DFT results

| Formula | Space group | Functional | Remark | Computed band gap [eV] | measured |
|---|---|---|---|---|---|
| Tl2MoF5 | C2/c, no. 15 | r2SCAN+U | - | 2.98 | - |
| Be15PbGe16P32 | P-4 | HSE | - | 0.00 | - |
| Cu3AuAl4Te8 | P1, no. 1 | HSE | - | 2.01 | - |
| LiCrTi2N4 | Imma, no. 74 | GGA-PBEsol | - | 0.00 | - |
| ScPd5Sn | P4/mmm, no. 123 | r2SCAN+rVV10 | - | 0.00 | - |
| NaAg7Al8O16 | P1 | r2SCANh | - | 2.30 | - |
| Zn8Ti7TaF48 | R-3, no. 148 | r2SCAN0 | - | 0.00 | - |
| NaInSe2 | R-3m, no. 166 | HSE | - | 1.88 | - |
| Zn2SnO4 | R-3 | HSE | - | 2.86 | - |
| SrInAlTe4 | P4/nbm | HSE | - | 1.48 | - |
| Ag2MgGeTe4 | I-42m | HSE | - | 0.82 | - |
| ReTe2Cl4 | I-4, no. 82 | HSE | - | 3.04 | - |
| Mg4HgS5 | I-4, no. 82 | r²SCAN | - | 2.88 | - |
| ScPdSi | Pnma, no. 62 | r2SCAN+rVV10 | - | 0.00 | band gap = 0 eV (a metal, no gap) |
| Zr7Mo16SiO64 | C2/m | HSE | - | 4.34 | - |
| PbSb2O6 | P-31m | HSE | - | 3.34 | band gap = 3.54 eV (powder, UV-vis diffuse reflectance) |
| PdGe64 | R-3m, no. 166 | HSE | - | 0.43 | - |
| SrCuSeF | P4/nmm, no. 129 | HSE | - | 2.50 | SrCuSeF (P4/nmm): band gap = 2.8 eV (film, UV-vis-NIR optical transmission) |
| Sr5ZnNb36O96 | Pm, no. 6 | HSE | - | 3.81 | - |
| Pd48BP15 | Cm | r²SCAN | - | 0.00 | - |
| LiMgSbO4 | Imma, no. 74 | HSE | - | 4.54 | - |
| MgGa2SnN4 | Pmn2_1, no. 31 | HSE | - | 2.61 | - |
| CsCuHfTe3 | Cmcm, no. 63 | HSE | - | 0.32 | - |
| La2NbO5 | Pnma | HSE | - | 1.47 | - |
| Pt2Al | Pnma, no. 62 | r²SCAN | - | 0.00 | - |
| Sm2PdO4 | I4/mmm, no. 139 | r²SCAN | 4f levels left out | 0.00 | - |
| LaP5 | P2_1/m, no. 11 | HSE | - | 0.62 | - |
| AlAsO3 | R-3 | HSE | - | 5.54 | - |
| AgZn2BO4 | I-42m, no. 121 | r2SCAN+rVV10 | - | 0.92 | - |
| Ba5Tl2I2 | Cmce | HSE06 with spin-orbit coupling | - | 0.10 | - |
| Pt2SeS | P-4m2, no. 115 | r2SCAN+rVV10 | - | 0.55 | - |
| Au2In2TeSe3 | C2, no. 5 | r2SCAN+rVV10 | - | 0.86 | - |